Computed values

CuAu-ordered AlGaN2, +1% biaxial strain in the (001) plane by LDA → E_strained − E_unstrained 1.671 meV/atom, average in-plane stress (σ_xx + σ_yy)/2 (tensile > 0) 2.570 GPa
AlB5P6 [Amm2, orthorhombic] by SevenNet-0 (machine-learned potential) (remark: doubtful: it includes the strain energy of another functional's geometry) → E_form 0.2 eV/atom
GeO4Si [P2_1/c, monoclinic], -1% uniaxial strain along [100] by GGA-PBE → longest O bond length in the first coordination shell 1.909 Å, mean strain normal to the load axis 0.256 %
AlBiO4 (aluminum bismuth oxide) [I-4, tetragonal] by GGA-PBEsol → calculated E_g^dir 1.991 eV
TaNbMo2Se8, sheet, +1.5% uniaxial strain in its plane, at right angles to a shortest lattice vector, other dimensions held by GGA-PBE → average nearest-neighbor distance 2.571 Å, thickness d from the bottommost to the topmost atom 3.344 Å, shortest Se–neighbor distance in the first coordination shell 2.562 Å, longest Se bond length in the first coordination shell 2.618 Å
Ge2S3Se5Sn2, 2D sheet, +2.4% biaxial strain in its plane by GLLB-SC → m_e* 0.39 mₑ
Sn4ZnS5 [I4/mmm] by GGA-PBEsol → E_form -0.4 eV/atom
Zn3As2 (zinc arsenide) [Ia-3, cubic], -1% biaxial strain in the (001) plane by B3LYP (remark: doubtful: the step to a band edge, which was taken from another method's bands, may not hold here) → calculated E_g^dir 1.206 eV; vs expt.: unstrained Zn3As2 (I41/acd): band gap 1.0 eV
NbMoS4 (niobium molybdenum sulfide), 2D sheet, +3% uniaxial strain in its plane, at right angles to a shortest lattice vector by GGA-PBEsol → in-plane transverse strain -0.706 %
chalcopyrite AgGaS2 by GGA-PBEsol → wavenumber of the lowest-lying optical phonon at the Brillouin zone centre (negative if imaginary) 34.81 1/cm
InGaN2 [P3m1] by LDA → bulk elastic modulus 163 GPa
Ge by MACE-MPA-0 (machine-learned potential) → Voigt–Reuss–Hill shear modulus 42.40 GPa, Hill Young's modulus E_H 106.7 GPa, elastic stiffness c11 112.2 GPa, elastic stiffness c12 53.99 GPa, elastic stiffness c44 54.55 GPa, Poisson's ratio (Hill) 0.258; vs expt.: shear modulus 54.5 GPa (isotropic aggregate from single-crystal elastic constants), Young's modulus 132 GPa, C11 128.4 GPa (single crystal), C12 48 GPa (cubic, single crystal, 298 K), C44 66.66 GPa (single crystal, 298 K), Poisson's ratio 0.207 (isotropic average of measured elastic constants)